Formula  Symmetry  System  Functional  Result  measured
trigonal ordered MoSe<sub>1.5</sub>Te<sub>0.5</sub>  P3m1  +1.2% biaxial strain in the (0001) plane  PBE+D3(BJ)  lowest Γ-point phonon frequency excluding acoustic modes (imaginary reported as negative) 30.65 1/cm  -
cubic GeSe  -  at 6 GPa  GGA-PBEsol  mean atomic volume 19.9 Å3/atom  GeSe (Pnma) at ambient pressure: volume = 22.57 Å³/atom (diffraction)